{"formula": "intermetallic MgHfNiPd", "sg": "Cmm2", "xc": "DFT-PBEsol", "density of electronic states g(E) within roughly 0.4 eV on either side of the Fermi level [states/eV per atom]": 0.595, "maximum zone-centre vibrational frequency of the computational cell [cm^-1]": 283.5, "mixing enthalpy with respect to P4/mmm MgHfPd₂ and P4/mmm MgHfNi₂ [meV per atom]": 10.71}
{"formula": "stannite Cu₂CdSnS₄", "sg": "I-42m", "case": "+3.6% [100] uniaxial strain", "xc": "hybrid DFT (HSE06)", "calculated direct gap Eg,dir [eV]": 1.128, "energy relative to the unstrained structure [meV per atom]": 3.840, "uniaxial stress (tension positive) [GPa]": 1.658, "experiment": "unstrained Cu2CdSnS4 (I-42m): band gap = 1.38 eV"}
{"formula": "ZnCu₂SnTe₃Se", "sg": "Cm", "xc": "SevenNet-0 (machine-learned potential)", "formation enthalpy [eV per atom]": -0.29}
{"formula": "RhSb", "sg": "P63/mmc", "xc": "vdW-DF", "calculated VBM–CBM gap [eV]": 0.00}
{"formula": "8H-SiC", "case": "-1.5% [1-100] uniaxial strain", "xc": "DFT (r2SCAN)", "remark": "without LO-TO splitting", "highest optical phonon frequency at Γ [cm^-1]": 972, "experiment": "unstrained SiC (3-layer polytype, F-43m): highest zone-centre phonon = 795 cm⁻¹ (Raman)"}
{"formula": "scandium palladium nitride (Sc₃PdN)", "sg": "I4/mcm", "case": "in the unit cell of Sc₃PdO", "xc": "DFT (r2SCAN)", "density of electronic states g(E) within roughly 0.2 eV on either side of the Fermi level [states/eV per atom]": 0.965}
{"formula": "BiSbTe₃", "sg": "P2/m", "xc": "MACE-MPA-0+D3(BJ) (machine-learned potential)", "arithmetic mean of the Voigt and Reuss shear moduli [GPa]": 18.01, "aggregate Young's modulus Y (VRH) [GPa]": 46.68, "maximum zone-centre vibrational frequency of the computational cell [cm^-1]": 167.6, "mixing enthalpy with respect to R-3m Sb₂Te₃ and R-3m Bi₂Te₃ [meV per atom]": 2.250, "VRH Poisson's ratio": 0.296}
{"formula": "cobalt nickel phosphide (CoNiP)", "sg": "P4/nmm", "xc": "DFT (r2SCAN)", "a-axis lattice constant [Å]": 3.449, "unit cell dimension c [Å]": 5.520, "theoretical density [g/cc]": 7.514, "mean NN distance [Å]": 2.152, "average bond length from P to its 5 closest atoms [Å]": 2.180}
{"formula": "intermetallic AgGaSn₂", "sg": "P4/mmm", "xc": "DFT-PBEsol", "ρ0λ within the basal plane [10⁻¹⁶ Ω m²]": 7.889, "ρ0 × λ (∥ c) [10⁻¹⁶ Ω m²]": 14.56}
{"formula": "InGaBAlP₄", "sg": "Pm", "case": "-1.2% [001] uniaxial strain", "xc": "hybrid DFT (HSE06)", "longest center-to-vertex distance in the P coordination polyhedron [Å]": 2.505, "mean ε_trans [%]": 0.318}
{"formula": "AuPS₂", "sg": "Pm", "xc": "rVV10", "electron band mass [m_e]": 0.36}
{"formula": "W₆SiAs", "sg": "Pm-3", "xc": "DFT (r2SCAN)", "electron-phonon coupling constant λ": 0.785, "mean free path of electrons at 300 K [nm]": 3.949}
{"formula": "Mg2Pt3As", "sg": "R-3m", "xc": "DFT-PBEsol", "calculated VBM–CBM gap [eV]": 0.00}
{"formula": "zinc chromium fluoride (ZnCrF₆)", "sg": "R-3", "case": "-2.4% [0001] uniaxial strain", "xc": "PBEsol+SOC", "calculated VBM–CBM gap [eV]": 0.00}
{"formula": "CaPdZn6", "sg": "P4/mmm", "xc": "r2SCAN+rVV10+SOC", "V/N [A^3/atom]": 17.7}
{"formula": "vanadium titanium tungsten silicide (VTiWSi₆)", "sg": "P2", "case": "in the unit cell of ZrTiWSi₆", "xc": "DFT (r2SCAN)", "density of electronic states g(E) within roughly 0.2 eV on either side of the Fermi level [states/eV per atom]": 0.394}